Crystal  Method  Calculated energy band gap [eV]  expt.
α-GaN  GLLB-SC  3.22  band gap 3.34 eV